Simulation summary

* rhombohedral Ga4B3As7 [R3m], (0001)-plane biaxial strain: +2%, cell clamped out of plane: GW (G0W0@r²SCAN) calculated smallest direct gap 0.778 eV
* orthorhombic MgZr3Ir2NiIn2 [Amm2]: HSE06 enthalpy of formation -0.68 eV/atom
* monoclinic CaCdNb4O12 [C2/m]: PET-OMAD-S (machine-learned potential) average volume per atom 12.9 Å³ per atom
* cubic Mg2SnS4 [Fd-3m]: HSE06 (remark: doubtful: it includes the strain energy of another functional's geometry) enthalpy of formation -1.04 eV/atom
* trigonal RbCuGaF6 [P312]: MS-B86bl calculated band gap 0.00 eV
* α-N [Pa-3], under an applied pressure of 1.5 GPa: mTASK (remark: doubtful: the differences between the cells may be largely numerical noise or rounding) average electron effective mass 2.13 m_0
* tetragonal ZrSnSe2S2 [P-4], under an applied pressure of 4.5 GPa: rSCAN calculated smallest direct gap 1.169 eV
* tetragonal USbTe [P4/nmm]: LDA (VWN) net magnetic moment μ 0.83 μB per atom [experiment: saturation moment per atom = 0.6433 μB (2 K, vibrating-sample magnetometry)]
* Sr6In2O [Fm-3m], -1% uniaxial strain along [111]: MS-B86bl electronic density of states near the Fermi level (within about 0.2 eV) 1.147 states/eV per atom
* orthorhombic HgSnSeTe [Amm2]: HSE06 (remark: doubtful) average band velocity magnitude at EF 11.90 10⁵ m/s
* vacancy-ordered double perovskite K2SnCl6 [Fm-3m]: r2SCAN Poisson's ratio from the Hill-averaged bulk and shear moduli 0.279, vL (polycrystal) 3.225 km/s, S-wave velocity of the polycrystalline material 1.787 km/s, Debye temperature ΘD from the average sound velocity 195.8 K
* tetragonal HfTa3Nb4 [I41/amd]: r2SCAN crystal density 12.29 g/cm^3, avg. NN distance rNN 2.857 angstrom, lattice parameter a 6.674 angstrom, lattice constant c 13.27 angstrom